LaMnSbO₆ (P312) was studied in r2SCAN+rVV10, where its net magnetization equals 0.33 μ_B/atom.
The (10-11) surface of CaZn₂Sb₂ (P-3m1) (t_film = 13.6 Å) was studied in r²SCAN, where its ionization energy equals 4.01 eV.
Within r²SCAN, the neutral point defect v_As (site 2 of 2) in Sc₄As₃Se (Cmmm) (supercell size: 32 atoms) is found to have an average outward breathing displacement of the defect's nearest neighbours of 0.078 Å and a maximum host-atom displacement of 0.085 Å.
monoclinic double perovskite MgLa₂HfO₆ was studied in r²SCAN, where its formation energy from the elements equals -3.64 eV/atom.
Within PBEsol, the neutral point defect Nb_As (site 6 of 6) in NbMo₃As₆ (Cm) (supercell size: 30 atoms) is found to have a D(E) averaged from about 0.4 eV below to about 0.4 eV above EF of 0.466 states/eV per atom.
Within r2SCAN+SOC, In₃Ga₂As₂Sb₃ (R3m) is found to have a calculated energy band gap of 0.00 eV.
Within LDA, the (110) surface of NbRu2Al (P4/mmm) (6.5 Å film) is found to have a D(E) averaged from about 0.2 eV below to about 0.2 eV above EF of 0.800 states/eV per atom.
BaCu₂In (R-3m) was studied in r2SCAN+SOC, where its D(E) averaged from about 0.4 eV below to about 0.4 eV above EF equals 0.502 states/eV per atom.
Within PET-MAD-S 1.6 (machine-learned potential), In substituting for Ta in Ta2Co (I4/mcm) (1 in 16) is found to have a substitutional energy of 0.87 eV.
The point defect Fe_Ni in Pd₂Ni₂GeSi (P4mm) (1 in every 8 substituted) was studied in r2SCAN+rVV10, where its D(E) averaged from about 0.4 eV below to about 0.4 eV above EF equals 0.306 states/eV per atom.
BeCdGe₂As₄ (I-4) was studied in HSE06, where its formation energy from the elements equals -0.17 eV/atom.
The (001) surface of Ca₅Se₄Te (I4/m) (t_film = 6.0 Å) was studied in PBEsol, where its ionization energy equals 4.94 eV.
Pb₂SeTe (P2/m) was studied in HSE06, where its calculated min. direct gap equals 0.842 eV. Experimentally, PbSe0.5Te0.5 (alloy, Fm-3m) has a band gap of 0.3 eV (300 K, optical gap).
The (110) surface of TaCu₂Al (P4mm) (t_film = 9.9 Å) was studied in r2SCAN-L, where its workfunction equals 4.32 eV.
The point defect Sn_Au in Nb₃Au₂ (I4/mmm) (1 in every 10 substituted) was studied in PBEsol, where its D(E) averaged from about 0.4 eV below to about 0.4 eV above EF equals 0.600 states/eV per atom.
Within HSE06, a (100)-oriented film of InGa₃ (~8 Å thick ({110} of the parent tetragonal lattice), outermost Ga replaced by Pd) is found to have a D(E) averaged from about 0.2 eV below to about 0.2 eV above EF of 0.335 states/eV per atom.
The point defect Se_Te in Sn₃Te₂S₂ (P-1) (1 in every 10 substituted) was studied in rev-vdW-DF2 (remark: doubtful: it includes the strain energy of another functional's geometry), where its substitutional energy equals -0.17 eV.
The (100) surface of MnFe2Ni3 (C2/m) (7.4 Å film) was studied in PBEsol, where its E_surf equals 2.99 J/m2.
Ti₃Pd₄In₂ (P-3m1) was studied in PBEsol+SOC, where its net magnetization equals 0.09 μ_B/atom.
Within r2SCAN+D3(BJ), Si₃GeS₈ (P1) is found to have a hole effective mass (harmonic mean over directions) of 1.480 m_0, an isotropic shear modulus μ (Hill approximation) of 10.41 GPa, a Hill Young's modulus EH of 26.24 GPa, a formation energy referenced to the P21/c phases of SiS₂ and GeS₂ of 0.820 meV/atom and a Poisson's ratio (Hill) of 0.260.
ScAlTe3 (R-3) was studied in PBEsol, where its incompressibility equals 40 GPa.
Within PBEsol, the (100) surface of AgCd₂GaSe₄ (I-42m) (t_film = 6.0 Å) is found to have a calculated min. direct gap of 1.295 eV. In experiments on bulk AgCd2GaSe4 (Pmn21), the band gap is 1.7 eV (293 K, optical absorption edge).
Cl substituting for S in WSTe (F-43m) (1 in 16) was studied in PET-OMAD-S (machine-learned potential), where its substitutional energy equals 0.42 eV.
The point defect As_Sn in RhSn₂ (I4/mcm) (doped with 6.25% arsenic) was studied in LDA, where its D(E) averaged from about 0.4 eV below to about 0.4 eV above EF equals 0.414 states/eV per atom.